| compound | symmetry | system | theory | remark | result | expt. |
|---|---|---|---|---|---|---|
| In2Al3As3P2 | R3m | at 1.5 gigapascals | DFT (PBEsol) | - | volume 23 Å³ per atom | - |
| Ti4NiAg | Cmmm | - | SevenNet-0 (machine-learned potential) | without LO-TO splitting | highest zone-center phonon frequency 242 cm⁻¹ | - |
| silver zinc aluminum telluride AgZnAlTe3 | P1 | - | DFT (r2SCAN) | - | volume 30 Å³ per atom | - |
| barium aluminum tantalum oxide Ba2AlTaO6 | Fm-3m | - | DFT (PBEsol) | - | bulk modulus 176 GPa | - |
| Nb-Rh compound NbRh | P4/mmm | - | DFT (PBEsol) | - | lowest optical phonon at the zone centre (negative if imaginary) 158.1 cm⁻¹ | - |
| rubidium cesium fluoride RbCs4F5 | C2/m | - | r2SCAN+rVV10 | - | volume 25 Å³ per atom | - |
| Ag2TeS | Cmc2_1 | - | hybrid DFT (HSE06) | - | volume 26 Å³ per atom | - |
| calcium magnesium selenide CaMg2Se3 | Immm | lattice fixed to that of CaMg2S3 | DFT (r2SCAN) | - | mean distance to the nearest neighbour 2.624 Å; mean distance from the Se site to its 6 nearest neighbours 2.692 Å | - |
| sodium thallium selenide NaTlSe2 | P-6m2 | - | MACE-MPA-0 (machine-learned potential) | - | lowest optical phonon at the zone centre (negative if imaginary) 36.18 cm⁻¹ | - |
| Sr-Au-Sn compound SrAuSn3 | I4mm | - | SOGGA | - | volume 27 Å³ per atom | - |
| Ni5In | C2/m | - | hybrid DFT (HSE06) | doubtful: the cell isn't fully relaxed | volume 13 Å³ per atom | - |
| palladium germanide Pd5Ge | C2/m | - | BEEF-vdW | - | volume 16 Å³ per atom | - |
| beryllium cadmium zinc telluride Be2CdZnTe4 | I-4 | - | DFT (r2SCAN) | - | formation energy -0.5 eV per atom | - |
| AlAsO4 | F-43m | - | LDA+U | - | volume 20 Å³ per atom | AlAsO4 (P3121): volume 13.66 Å³/atom (diffraction) |
| strontium calcium tin oxide SrCaSn2O6 | Imm2 | - | r2SCAN+D3(BJ) | doubtful | hole mass (harmonic mean over directions) 1.874 m_e | - |
| LaNbO4 | I41/a | - | SevenNet-l3i5 (machine-learned potential) | - | formation energy -3.1 eV per atom | - |
| Ba3Sb2O8 | R-3m | +2.4% biaxial strain in the (0001) plane, other dimensions held | hybrid DFT (HSE06) | - | mean distance to the nearest neighbour 2.047 Å; shortest distance from Sb to its first shell of neighbours 1.865 Å; longest distance from Sb to its first shell of neighbours 1.883 Å | - |
| V-Zn-Al compound VZnAl2 | I-4m2 | - | DFT (PBEsol) | - | elastic Debye temperature 561.3 K | - |
| Ba2Zn2SiGa | P-6m2 | - | PBEsol+D3 | - | formation energy -0.3 eV per atom | - |
| titanium rhodium arsenide TiRhAs | F-43m | - | DFT (PBEsol) | - | elastic constant C44 75.88 GPa; Poisson's ratio (Hill average) 0.345; longitudinal speed of sound in a polycrystal 5.767 km/s; transverse speed of sound in a polycrystal 2.807 km/s; elastic Debye temperature 369.2 K | - |
| Sr2GeSiN4 | I-4 | - | TASK | - | calculated band gap 4.9 eV | - |
| Ag2CdSiS4 | Pmn21 | +1.2% shear strain between [010] and [100] | TASK | - | calculated smallest direct gap 2.462 eV | unstrained Ag2CdSiS4 (Pmn21): band gap 2.56 eV (powder, diffuse reflectance) |
| SnSb2S2Te2 | R3m | - | DFT (LDA) | - | formation energy -0.2 eV per atom | - |
| Ba2MgCd3Ge4 | C222 | +0.5% biaxial strain in the (001) plane | DFT (r2SCAN) | - | energy relative to the unstrained cell 0.383 meV/atom; mean in-plane stress, positive in tension 0.425 GPa | - |